DFT results

1. Mo₂TiCrN₄ (molybdenum titanium chromium nitride) (space group #10): PBE mean density of states in a window of roughly ±0.4 eV centred on E_F 0.531 states/eV per atom, highest spin moment of any atom 2.198 μ_B
2. A-Gd₂O₃, -1% biaxial strain in the (0001) plane: r2SCAN (remark: doubtful) electron effective mass m* 2.72 m_e
3. MgCd₂ZnSe₄ (magnesium cadmium zinc selenide) (space group #82), +2.4% biaxial strain in the (001) plane: PET-OMat-S (machine-learned potential) atomic volume 28 Å^3/atom
4. K₃TaO₈ (potassium tantalum oxide) (space group #121), +1.6% biaxial strain in the (001) plane: SCAN (remark: doubtful) directionally averaged hole effective mass (harmonic mean) 4.089 m_e
5. NaYZr₂O₆ (sodium yttrium zirconium oxide) (space group #38): WC (remark: doubtful: it includes the strain energy of another functional's geometry) formation enthalpy -3.2 eV per atom
6. CoPd intermetallic (space group #194): PBEsol calculated band gap 0.0 eV [observed: Pd0.5Co0.5 (alloy): band gap = 0 eV (metallic, no gap)]
7. cubic Laves phase LuAl₂, +0.75% biaxial strain in the (001) plane: PBE density 6.435 g/cm^3, ⟨d_NN⟩ 2.904 angstrom, shortest Lu nearest-neighbour distance 3.213 angstrom, distance from lutetium to the furthest atom in its first coordination sphere 3.373 angstrom, (001) out-of-plane strain -0.312 % [observed: unstrained LuAl2 (Fd-3m): density = 6.552 g/cm³ (X-ray density)]
8. ordered InAs₀.₅Sb₀.₅ (space group #99), started as Pmm2: r2SCAN formation enthalpy 0.0 eV per atom
9. CoNi₂Al₆ intermetallic (space group #164), on the lattice of CoNi2Si6: TPSS mean density of states in a window of roughly ±0.2 eV centred on E_F 0.486 states/eV per atom
10. CoCu intermetallic (space group #187): PBE atomic volume 11 Å^3/atom
11. BiInO₂S (space group #107): SevenNet-l3i5 (machine-learned potential) (remark: without LO-TO splitting) ω_max(Γ) 504 1/cm
12. 21R-SiC (space group R3m), +1.5% biaxial strain in the (11-20) plane: PET-OMAD-S+D3(BJ) (machine-learned potential) strain energy per atom 7.486 meV/atom, average in-plane stress (σ_xx + σ_yy)/2 (tensile > 0) 7.704 GPa
13. CdHgSTe (space group #156), +0.8% biaxial strain in the (0001) plane: PET-OMat-S+D3(BJ) (machine-learned potential) strain energy per atom 0.814 meV/atom, average in-plane stress (σ_xx + σ_yy)/2 (tensile > 0) 0.525 GPa
14. CdMnTe₂ (cadmium manganese telluride) (space group #8), +2.25% shear strain between [100] and [010]: HSEsol net magnetization 0.0 μ_B/atom
15. SnWO5 (space group Cm), +0.75% biaxial strain in the (001) plane: r2SCAN electron effective mass m* 1.70 m_e
16. ordered Sn₀.₁Si₀.₄Ge₀.₅ (space group #8), +1.2% biaxial strain in the (010) plane: GFN1-xTB (tight binding) strain energy per atom 2.932 meV/atom, average in-plane stress (σ_xx + σ_yy)/2 (tensile > 0) 1.623 GPa
17. GeSiN2O (space group P21), +3% biaxial strain in the (100) plane: SevenNet-0 (machine-learned potential) strain energy per atom 15.42 meV/atom, average in-plane stress (σ_xx + σ_yy)/2 (tensile > 0) 6.199 GPa
18. GaScO₃ (gallium scandium oxide) (space group #155): MACE-MPA-0 (machine-learned potential) Voigt–Reuss–Hill shear modulus 76.43 GPa, aggregate Young's modulus Y (VRH) 200.5 GPa, elastic tensor component C11 304.9 GPa, elastic tensor component C12 140.8 GPa, elastic tensor component C13 112.0 GPa, elastic tensor component C33 264.6 GPa
19. CuZn₂O₃ (copper zinc oxide) (space group #119): MACE-MPA-0 (machine-learned potential) (remark: without LO-TO splitting) ω_max(Γ) 473 1/cm
20. anhydrite II (CaSO₄), +0.8% uniaxial strain along [100]: LDA atomic volume 12 Å^3/atom [observed: unstrained CaSO4 (Cmcm): volume = 12.73 Å³/atom (diffraction)]
21. Pb₂SbVO₆ (space group #38): PBEsol (remark: doubtful: the run may have ended in a false, metastable or unconverged electronic or spin state) net magnetization 0.2 μ_B/atom
22. ordered In₀.₅Al₀.₅N (space group #187), at 8 GPa: PBE electron effective mass m* 0.15 m_e
23. WS₂ (tungsten sulfide), nanosheet: PET-OMat-S (machine-learned potential) formation enthalpy -0.7 eV per atom
24. GeSSe (space group Cc), -3% uniaxial strain along [001]: GW (G0W0 from PBE) calculated band gap 3.1 eV
25. ordered Sn₀.₅Ge₀.₅S₂ (space group #164), +3.38% shear strain between [11-20] and [0001]: rev-vdW-DF2 (remark: doubtful) directionally averaged hole effective mass (harmonic mean) 1.002 m_e
26. ordered CdS₀.₈Se₀.₂ (space group #160), +0.8% biaxial strain in the (10-10) plane: PBEsol atomic volume 26 Å^3/atom
27. BaAlSi (barium aluminum silicide) (space group #187): rSCAN (remark: doubtful: it includes the strain energy of another functional's geometry) formation enthalpy -0.5 eV per atom
28. Be₂ZnF₆ (beryllium zinc fluoride) (space group #21), +1.6% biaxial strain in the (001) plane: r2SCAN distance from beryllium to the furthest atom in its first coordination sphere 1.553 angstrom, (001) out-of-plane strain -2.381 %
29. NaNO2 (space group Imm2), +1.6% uniaxial strain along [001]: BLYP+D3(BJ) (remark: without LO-TO splitting) ω_max(Γ) 1261 1/cm [observed: unstrained NaNO2 (ferroelectric, Imm2): highest zone-centre phonon = 1320 cm⁻¹ (298 K, A1 internal mode nu1, only TO modes listed)]
30. Pb₂ZrTiO₆ (lead zirconium titanium oxide) (space group #123): PBEsol calculated E_g (direct) 1.649 eV
31. SnW₂MoS₈ (tin tungsten molybdenum sulfide) (space group #156): rev-vdW-DF2 (remark: doubtful: it includes the strain energy of another functional's geometry) formation enthalpy -0.7 eV per atom
32. tetragonal PbTiO3 (space group P4mm), +2.4% uniaxial strain along [110], other dimensions held: GLLB-SC calculated band gap 3.1 eV